Calculated properties

Crystal, Symmetry, Case, measured, Theory, Remark, ω_max(Γ) [cm^-1]
CaZn2P2, P-3m1, -2% biaxial strain in the (0001) plane, -, DFT (PBEsol), without LO-TO splitting, 307
ReSSe, #187, -, -, PBE+D3(BJ), without LO-TO splitting, 343
HfSiS, #129, in the HfSiSe lattice, -, PBE+D3(BJ), without LO-TO splitting, 324
tantalum pentafluoride, #87, -, -, PBE+D3(BJ), without LO-TO splitting, 696
titanium disulfide, #194, -1.5% uniaxial deformation along [0001], -, r²SCAN+rVV10, without LO-TO splitting, 406
cubic strontium hafnate, #221, -, -, DFT (PBE), without LO-TO splitting, 567
clinocervantite (antimony tetroxide), -, "uniaxially strained by +3% along [100], zero transverse strain", -, PET-OMAD-S+D3(BJ) (machine-learned potential), without LO-TO splitting, 740
dhcp aluminum, #194, sheared by +0.75% between the [11̄00] and [112̄0] axes, -, EAM (force field), without LO-TO splitting, 303
β-silicon nitride, -, -, highest zone-centre phonon 1047 cm⁻¹ (Raman), DFT (PBEsol), without LO-TO splitting, 1040
rutile magnesium fluoride, -, "-3.6% biaxial strain in (001), no Poisson relaxation", unstrained MgF2 (P42/mnm): highest zone-centre phonon 515 cm⁻¹ (polarized Raman scattering at room temperature), PBE+D3, without LO-TO splitting, 558
TaNb₅N₆, #187, -, -, MACE-MPA-0 (machine-learned potential), without LO-TO splitting, 621
Mg₂ScNbO₆, #123, -, -, SevenNet-l3i5 (machine-learned potential), without LO-TO splitting, 793